First-principles data

* TiSnSeTe3 (P3m1): HSE06 calculated electronic band gap 0.00 eV
* scandium barium tantalum oxide (ScBa<sub>2</sub>TaO<sub>6</sub>) (Amm2): HSE06 calculated electronic band gap 2.81 eV [lab value: ScBa2TaO6 (Fm-3m): band gap = 4.66 eV (powder, diffuse reflectance)]
* Pt4S5Te3 (P3m1): r2SCAN calculated electronic band gap 0.00 eV
* InRb<sub>2</sub>AsI<sub>6</sub> (R3), at 1 GPa: HISS+SOC (remark: doubtful: the k-points may have missed a band edge, or a crossing of bands) calculated electronic band gap 0.29 eV
* ordered Si<sub>0.5</sub>Ge<sub>0.5</sub> (P-3m1): GW (G₀W₀@HSE06) calculated electronic band gap 0.94 eV [lab value: Si0.5Ge0.5 (alloy, amorphous): optical gap = 1.43 eV (film, hydrogenated a-Si,Ge:H, about 50 at.% Ge, magnetron sputtered, Tauc plot)]
* CsNa2BiBr6 (R3): r2SCAN calculated electronic band gap 3.94 eV
* CaLaCoNi intermetallic (Amm2): LDA calculated electronic band gap 0.00 eV
* Sc<sub>2</sub>S<sub>2</sub>Te (Immm), +1.5% equibiaxial strain in (100): mBJ calculated electronic band gap 1.29 eV
* Ag2CdGeS2Te2 (C2): DD-RSH-CAM calculated electronic band gap 1.24 eV
* SnCaKRbO<sub>4</sub> (P2/m), +3% equibiaxial strain in (001): r2SCAN calculated electronic band gap 2.52 eV
* potassium lanthanum tin oxide (KLaSn<sub>2</sub>O<sub>6</sub>) (Imm2): LC-ωPBE calculated electronic band gap 9.21 eV
* monoclinic indium monoselenide: r²SCAN+rVV10 calculated electronic band gap 1.32 eV [lab value: InSe (ε and β): band gap = 1.25 eV (298 K, direct, approximate)]
* Zn<sub>3</sub>Ga<sub>5</sub> intermetallic (R-3m): PBEsol calculated electronic band gap 0.00 eV
* K2NaH3F6 (C2/m): CAM-B3LYP calculated electronic band gap 11.83 eV
* PdPt<sub>5</sub>Fe<sub>2</sub> intermetallic (I4/mmm): HSE06 (remark: not the ground state) calculated electronic band gap 0.00 eV
* GeSbTe<sub>3</sub> (P2<sub>1</sub>/m), at 0.5 GPa: rVV10 calculated electronic band gap 0.00 eV
* NbPd2 (Immm): HSE06 calculated electronic band gap 0.00 eV
* Be2SnGeP4 (I-4), -1.5% biaxial strain in the (001) plane: HSE06 calculated electronic band gap 1.54 eV
* WNi2Au (P4/mmm): HSE06 calculated electronic band gap 0.00 eV
* ordered CuIn<sub>0.5</sub>Ga<sub>0.5</sub>S<sub>2</sub> (I-4): WC calculated electronic band gap 0.56 eV
* Mg4Cd2Te5Se (P1): PBEsol calculated electronic band gap 1.61 eV
* TlAsF<sub>4</sub> (C2): SCAN calculated electronic band gap 4.80 eV
* ordered LiSn<sub>0.5</sub>Ge<sub>0.5</sub>S<sub>2</sub> (Cm): HSE06 calculated electronic band gap 2.68 eV
* tetragonal SRO (I4/mcm), -1% equibiaxial strain in (110): LDA calculated electronic band gap 0.00 eV [lab value: unstrained SrRuO3 (Pnma): band gap = 0 eV (a metal, no gap)]
* magnesium zinc oxide (Mg<sub>2</sub>ZnO<sub>3</sub>) (C2/m): HSE06 calculated electronic band gap 4.95 eV
* Al<sub>2</sub>InNAs<sub>2</sub> (I-4m2), +1% equibiaxial strain in (001): HSE06 calculated electronic band gap 0.47 eV
* calcium carbide (Ca<sub>2</sub>C<sub>3</sub>) (Pnnm): HSE06 calculated electronic band gap 2.28 eV
* CdPb<sub>4</sub>STe<sub>4</sub> (R-3m), [1-100] axis strained by +3%, remaining dimensions unchanged: PBEsol calculated electronic band gap 0.47 eV
* ordered Al<sub>0.8</sub>Ga<sub>0.2</sub>N (Immm): revPBE0+SOC calculated electronic band gap 5.36 eV
* Pd3PtAg2S6 (P-3m1): B1WC calculated electronic band gap 1.21 eV
* tin monoxide (Pmn2<sub>1</sub>), shear strain of +2.25% between the [100] and [010] directions: rVV10 calculated electronic band gap 1.40 eV [lab value: unstrained SnO (P4/nmm): band gap = 0.7 eV]
* Cu2ZnPbS4 (I-42m): LDA calculated electronic band gap 0.00 eV